First-principles data

At the r2SCAN0 level, ZrTi2GeO8 (space group Pm, no. 6) shows a calculated band gap of 5.73 eV.
According to HSE06@PBE, a two-dimensional crystal of WSSe (space group R3m, no. 160) (2-layer slab) has a calculated band gap of 1.56 eV. Measurements on WSSe (R3m) find an optical gap of 1.77 eV (film, 1 layer, 295 K, micro-photoluminescence peak).
At the r²SCAN level, MgCuF3 (space group Pm-3m, no. 221) shows a calculated band gap of 0.39 eV.
At the DFT-LDA level, a thin film exposing the (010) face of Fe2Co (approx. thickness: 8 Å, orientation: {110} (parent cubic basis), substitution: Ru for outermost Fe) shows a calculated band gap of 0.00 eV.
According to DFT-LDA, Mg2PtSi (space group P6_3/mmc, no. 194) has a calculated band gap of 0.00 eV.
According to HSE06@PBE, Y2InGa3N6 (space group P31m, no. 157) has a calculated band gap of 2.08 eV.
According to GGA-PBEsol, CaZrS3 (space group Pnma, no. 62) has a calculated band gap of 0.42 eV.
At the GGA-PBEsol level, ZrGeO4 (space group Cmmm, no. 65) shows a calculated band gap of 1.36 eV.
At the HSE level, a thin film exposing the (11-20) face of SbAs (thickness ≈ 10 Å, Sn substituted for the outermost Sb) shows a calculated band gap of 0.00 eV.
According to AM05, the (110) facet of chalcopyrite CuInSe2 (space group I-42d, no. 122) (film 8.3 angstroms in thickness) has a calculated band gap of 0.73 eV. In the lab, bulk CuInSe2 (chalcopyrite, I-42d) shows a band gap of 1.0 eV (298 K).
According to PW91, a thin film exposing the (0001) face of Sb (thickness ≈ 7 Å, Bi substituted for the outermost Sb) has a calculated band gap of 0.00 eV.
At the HSE06@PBE level, the (010) facet of BaSeS (space group Cc, no. 9) (film 4.8 angstroms in thickness) shows a calculated band gap of 2.77 eV.
At the GLLB-SC level, the (110) surface of zinc-blende GaP (space group F-43m) (3.9 Å film) shows a calculated band gap of 3.19 eV. In experiments on bulk GaP (zincblende, F-43m), the band gap is 2.25 eV (indirect).
At the GGA-PBE level, Co2CuAuIn3Al3 (space group Pm, no. 6) shows a calculated band gap of 0.00 eV.
According to GGA-PBEsol, the (100) facet of Ag2InGaSe4 (space group I-4, no. 82) (film 12.0 angstroms in thickness) has a calculated band gap of 0.47 eV. In the lab, bulk AgGa0.5In0.5Se2 (alloy, I-42d) shows a band gap of 1.4 eV (optical transmission edge).
According to HSE, Cs2K2Ag2SbBi (space group Pm, no. 6) has a calculated band gap of 1.43 eV.
According to PBE+D3(BJ), Hg2SeTe (space group Pmc2_1, no. 26) has a calculated band gap of 0.00 eV.
According to HSE06@PBE, a two-dimensional crystal of In2SeS (space group P3m1, no. 156) (1-layer) has a calculated band gap of 2.45 eV.
At the PBE+D3(BJ) level, AlVSe2Te2 (space group Pm) shows a calculated band gap of 0.00 eV.
At the r2SCAN+D3(BJ)-ATM+SOC level, AuCuSn2 (space group P312, no. 149) shows a calculated band gap of 0.00 eV.
At the MS2 level, CaPd2Ge2 (space group I4/mmm, no. 139) shows a calculated band gap of 0.00 eV. Experimentally, CaPd2Ge2 (I4/mmm) has a band gap of 0 eV (a metal, no gap).
At the WC level, the (100) surface of Mg2SnSiN4 (space group I-4) (11.8 Å film) shows a calculated band gap of 0.00 eV.
At the HSE level, the (100) facet of InAlP2 (space group Pmn2_1, no. 31) (film 8.0 angstroms in thickness) shows a calculated band gap of 2.67 eV. In the lab, In0.5Al0.5P (zincblende random alloy, F-43m) shows a smallest direct gap of 2.6 eV (film, low-temperature optical absorption).
According to DFT-LDA, Be4SiGe3As4P4 (space group Cm) has a calculated band gap of 0.00 eV.
According to MS2, NbP2 (space group C2/m, no. 12) has a calculated band gap of 0.00 eV.
According to HSE06@PBE, a two-dimensional crystal of CdI2-type MgBr2 (4-layer slab) has a calculated band gap of 5.73 eV. As measured, bulk MgBr2 (P-3m1) has a band gap of 8.2 eV.
At the HSE06@PBE level, vacancy-ordered double perovskite Cs2HfCl6 shows a calculated band gap of 5.73 eV. Measurements on it find an optical gap of 5.6 eV (powder, photoluminescence excitation maximum of the intrinsic 375 nm emission).
At the r2SCAN+D3(BJ) level, the (100) facet of In4AlP2As3 (space group I-4m2, no. 119) (film 6.3 angstroms in thickness) shows a calculated band gap of 0.60 eV.
According to HSE, the (111) facet of K2PtCl6-type Rb2TiCl6 (film 17.7 angstroms in thickness) has a calculated band gap of 3.55 eV.
According to HSE06@PBE, the (110) facet of CaC2-type SrC2 (film 14.6 angstroms in thickness) has a calculated band gap of 2.93 eV.
At the HSE level, Mg3ZnHg2O6 (space group C2, no. 5) shows a calculated band gap of 1.76 eV.
According to rev-vdW-DF2, a two-dimensional crystal of TiPt2S2Se4 (space group Cm, no. 8) (1-layer) has a calculated band gap of 0.60 eV.